Computed values

delafossite CuCoO2 in R-3m by SevenNet-l3i5 (machine-learned potential) => atomic volume 11.2 A^3/atom [experiment: volume = 10.05 Å³/atom (diffraction)]
CoNiCu2 in Imm2 by DFT (LDA) => theoretical bandgap 0.00 eV
Ti4Ag in I4/mmm by HSEsol => theoretical bandgap 0.00 eV
CdTi2Si in R-3m by DFT (r2SCAN) => average DOS within approximately ±0.4 eV of the Fermi level 0.691 states/eV per atom
VAgAu in C2/m, superlattice, 2/2 stacking by DFT (PBEsol) => atomic volume 15.8 A^3/atom
Co2Pt in Pnma by DFT (PBEsol) => formation energy from the elements -0.05 eV per atom
nickel(II) telluride (NiTe), atomically thin sheet, 2L, θ = 0°, Te aligned over a deeper Te atom by DFT (r2SCAN) => vacuum work function 4.74 eV
Ni3HgAlGa in Pmmm, superlattice, 1/1 stacking by SevenNet-0 (machine-learned potential) => formation energy from the elements -0.33 eV per atom
BaSrZr2As4 in P-6m2, 1 + 1 superlattice by hybrid DFT (HSE06) => theoretical bandgap 0.00 eV
tetragonal dichromium boride by TM (remark: doubtful: it includes the strain energy of another functional's geometry) => formation energy from the elements -0.40 eV per atom
ordered KTa0.5Nb0.5O3 in R3m, superlattice, 1/1 stacking by hybrid DFT (HSE06) => atomic volume 12.8 A^3/atom
hexagonal niobium diboride by DFT (r2SCAN) => atomic volume 9.2 A^3/atom
ordered LaGe0.25Si0.75 in Pmm2 by SCAN+rVV10 (remark: doubtful: it includes the strain energy of another functional's geometry) => formation energy from the elements -0.82 eV per atom
TaTiSi in P4/mbm, superlattice, 1/1 stacking by hybrid DFT (HSE06) => average DOS within approximately ±0.4 eV of the Fermi level 0.458 states/eV per atom
germanium(IV) sulfide (GeS2) in I-42d by TPSSh => theoretical bandgap 3.46 eV [experiment: GeS2 (phase not stated): band gap = 3.4 eV]
Fe4Pt6CoNi in P4/mmm, superlattice, 2/2 stacking by PET-OMat-S (machine-learned potential) => formation energy from the elements -0.19 eV per atom
A15 V3Ir in Pm-3n by PBEsol+DMFT => maximum long-time d-shell magnetic moment in the paramagnetic phase 0.118 Bohr magnetons, max. instantaneous d moment 1.844 Bohr magnetons, ratio of the quasiparticle effective mass to the band mass 1.220
AgHfZrPd in P4mm by DFT (r2SCAN) => D_calc 10.59 g/cm^3, average nearest-neighbour interatomic distance 2.835 Å, lattice parameter a 3.391 Å, lattice parameter c 6.603 Å, average distance from Ag to its 13 nearest neighbors 3.055 Å
CsCl-type MgLi by WC => atomic volume 20.1 A^3/atom
BaCaPb in Pnma by PBEsol+D3 (remark: doubtful: it includes the strain energy of another functional's geometry) => formation energy from the elements -0.71 eV per atom
Co5Pd in P-6m2 by PBEsol+DMFT => theoretical bandgap 0.00 eV
FeNiAu2 in P4mm by v2-sregTM => theoretical bandgap 0.00 eV
Co2HfSiGe in I4mm, 1 + 1 superlattice by BEEF-vdW => atomic volume 14.0 A^3/atom
Sr2Li2BiSbTe6 in Pm, superlattice, 1/1 stacking by PET-OMAD-S (machine-learned potential) => modulus of rigidity (Hill average) 15.51 GPa, isotropic Young's modulus in the Voigt–Reuss–Hill (VRH) scheme 39.81 GPa, ω_max(Γ) of the simulation cell 336.2 1/cm, Hill-averaged Poisson ratio 0.283, polycrystalline longitudinal elastic wave velocity v_l 3.012 km s⁻¹, transverse acoustic velocity v_T in polycrystalline form 1.657 km s⁻¹